Simulation summary

[r²SCAN] cubic Mn (I4̄3m, No. 217): density = 6.38 g/cm3, energy relative to competing phases = 119 meV atom⁻¹, energy of cohesion = 3.11 eV/atom, DOS at the Fermi level = 0.92 per eV per atom [experiment: density 7.4 g/cm³ (α, complex cubic), cohesive energy 281 kJ/mol (atomisation enthalpy)]
[r²SCAN] trigonal CuGeNbO₅ (P3, No. 143), no spin: calculated smallest direct gap = 1.13 eV
[r²SCAN] triclinic Cu₃NbO₄ (P1, No. 1): formation energy = -1.39 eV/atom
[r²SCAN+U] orthorhombic SrCa₂Cr₂O₇ (Cmcm, No. 63): calculated band gap = 0.70 eV
[r²SCAN] CaFeIn (P4mm): volume = 23.5 Å³ per atom
[r²SCAN] orthorhombic Mg₂Al₂O₅ (Amm2, No. 38): volume = 9.4 Å³ per atom
[PBEsol] hexagonal Ti₂Mn₃Al(101̄2) slab (P6₃/mmc, No. 194), no spin: surface energy γ = 2.91 J m⁻²
[r²SCAN+U] Cu2Co3O5 (P-3m1): formation energy = -1.04 eV/atom
[r²SCAN] tetragonal GdAlO₂ (P4/mmm, No. 123): density = 7.39 g/cm3, energy relative to competing phases = 327 meV atom⁻¹, energy of cohesion = 6.09 eV/atom, DOS at the Fermi level = 0.02 per eV per atom
[diffusion Monte Carlo on cohesion (with LDA's fixed nodes)] ZrBr4 (P2/c): cohesive energy E_coh from diffusion quantum Monte Carlo = 3.94 eV/atom [experiment: ZrBr4 (Pa-3): cohesive energy 3.75 eV per atom (heats of formation)]
[r²SCAN+rVV10] monoclinic LiTlBr₄(011) slab (P2₁/c, No. 14): VBM depth below vacuum = 7.43 eV
[r²SCAN] orthorhombic YCrMoN₄ (Imm2, No. 44): net spin moment = 0.00 μB per atom
[r²SCAN] monoclinic Li₂MgCdHfO₅ (Cm, No. 8): incompressibility = 132 GPa
[r²SCAN+rVV10] tetragonal InSb (P4₂/mnm, No. 136): formation energy = -0.12 eV/atom [experiment: InSb (F-43m): formation enthalpy -30.5 kJ/mol]
[r²SCAN+rVV10] orthorhombic LaGa₂P₃ (Imm2, No. 44): formation energy = -0.88 eV/atom
[r²SCAN] Mn11Pb2As6 (P4mm): μ_0M (r2SCAN) = 0.13 T
[r²SCAN] monoclinic FeSi (P2₁/c, No. 14): incompressibility = 192 GPa [experiment: FeSi (bcc-type cubic): bulk modulus 225 GPa (300 K)]
[r²SCAN] orthorhombic Cs₂MgAu₄ (Pnma, No. 62): net spin moment = 0.00 μB per atom
[HSE06] tetragonal V₃O₄ (I4₁md, No. 109): volume = 10.0 Å³ per atom
[r²SCAN] rocksalt AgBr: relative total energy of the zincblende (ZB) structure = 32 meV atom⁻¹
[r²SCAN] SnSi6 (C2/m): net spin moment = 0.00 μB per atom
[r²SCAN] tetragonal VCo₄(101) slab (I4/m, No. 87): surface energy γ = 2.80 J m⁻²
[r²SCAN] orthorhombic ScZn₂Ge₃ (Pmm2, No. 25): density = 6.13 g/cm3, energy relative to competing phases = 64 meV atom⁻¹, energy of cohesion = 3.35 eV/atom, DOS at the Fermi level = 0.31 per eV per atom
[r²SCAN] tetragonal Ti₆Al₂N (I4/mmm, No. 139): formation energy = -0.69 eV/atom
[r²SCAN] Ba2GeO3 (P21/c): volume = 19.2 Å³ per atom
[r²SCAN] orthorhombic MoNi₂Cu (Pmmm, No. 47): calculated band gap = 0.00 eV
[r²SCAN+rVV10] Mo2SiO7 (P2): volume = 12.4 Å³ per atom
[r²SCAN] cubic LiBeGe₁₄Bi(100) slab (F4̄3m, No. 216): surface energy γ = 0.86 J m⁻²
[r²SCAN+U] Zn2CoF6 (P42/mnm) (remark: the magnetic order is undecided): net spin moment = 0.00 μB per atom
[r²SCAN] rhombohedral ReB₂ (R3̄m, No. 166): formation energy = -0.44 eV/atom
[PBEsol] tetragonal HfFeGaH (P4/nmm, No. 129): formation energy = -0.41 eV/atom
[r²SCAN] MnRhZnAl2 (I4mm): highest magnetic moment on any atom = 3.28 μ_B, saturation magnetization = 0.00 T, abs((N_↑ − N_↓)/(N_↑ + N_↓)) at E_F = 0.00 %, energy change from FM to the most stable non-FM ordering = -35 meV per magnetic atom